Computed values

## monoclinic Pt5Ni3Cu8 in C2/m, no. 12, Au atom occupying a Pt lattice site (site 1 of 3), site fraction 1/15
HSE06 results
density of states within about 0.4 eV of the Fermi level: 0.358 states/eV per atom

## D019 Ti3In
vdW-DF3-opt1 results
density of states within about 0.4 eV of the Fermi level: 1.290 states/eV per atom

## L10 iron platinum
HSE06 results
density of states within about 0.4 eV of the Fermi level: 0.431 states/eV per atom
spin polarisation near the Fermi level: -49.97 %
largest spin moment on one atom: 3.506 μB
measured: ordered moment 2.8 μB (for Fe, by neutron diffraction, on a bulk sample)

## tetragonal Hf3Zr3TiN7 in I4mm, no. 107, C atom occupying a N lattice site (site 5 of 7), x_C = 14.3%
r²SCAN+SOC results
density of states within about 0.4 eV of the Fermi level: 0.321 states/eV per atom

## NiAs-type titanium(II) selenide, Ga atom occupying a Ti lattice site, site fraction 1/18
r²SCAN+SOC results
density of states within about 0.4 eV of the Fermi level: 0.741 states/eV per atom

## monoclinic Ta4Te5Se in Pm, no. 6
optB88-vdW results
density of states within about 0.4 eV of the Fermi level: 0.425 states/eV per atom

## CaIn2Zn4 in I4/mmm
SCAN results
remark: doubtful
density of states within about 0.4 eV of the Fermi level: 0.340 states/eV per atom

## SrCaBi6 in P4/mmm, neutral Ca vacancy, 32-atom cell
PBEsol results
remark: doubtful
density of states within about 0.4 eV of the Fermi level: 0.517 states/eV per atom

## tetragonal RhPdNi2Ge2 in P4mm, no. 99, neutral Ge monovacancy (next to 4 Ni, 1 Pd and 4 Rh), calculated in a cell of 24 atoms
LDA results
density of states within about 0.4 eV of the Fermi level: 0.767 states/eV per atom

## FeIr3 in P4/mmm, Cd substituting for Ir (site 1 of 2), 1 in 24
LDA results
density of states within about 0.4 eV of the Fermi level: 1.068 states/eV per atom
net spin moment of the cell: 0.002 μB
largest spin moment on one atom: 2.351 μB

## triclinic Mn15VB16 in P1, no. 1
r2SCAN results
density of states within about 0.4 eV of the Fermi level: 0.379 states/eV per atom
spin polarisation near the Fermi level: 10.42 %
largest spin moment on one atom: 2.373 μB

## Pt2NiCu9 in Cmmm
r2SCAN results
density of states within about 0.4 eV of the Fermi level: 0.554 states/eV per atom

## Mn4FeNi15 in P4/mmm, Co substituting for Ni (site 4 of 6), 6.67% Co
HISS results
remark: doubtful: the cell isn't fully relaxed
density of states within about 0.4 eV of the Fermi level: 0.230 states/eV per atom
spin polarisation near the Fermi level: -5.10 %
net spin moment of the cell: 31.41 μB
largest spin moment on one atom: 4.083 μB

## tetragonal Ag12Ga3Sn in P4/mmm, no. 123, neutral Ag monovacancy (site 2 of 5), calculated in a cell of 32 atoms
BEEF-vdW results
remark: doubtful
density of states within about 0.4 eV of the Fermi level: 0.367 states/eV per atom

## PdNi5Se8 in I-4m2
rVV10 results
density of states within about 0.4 eV of the Fermi level: 0.607 states/eV per atom

## monoclinic Fe7Pt3Ni2 in P2/m, no. 10, Co atom occupying a Fe lattice site (site 4 of 5), site fraction 1/14
r2SCAN results
density of states within about 0.4 eV of the Fermi level: 0.645 states/eV per atom
spin polarisation near the Fermi level: -57.41 %
net spin moment of the cell: 45.76 μB
largest spin moment on one atom: 3.056 μB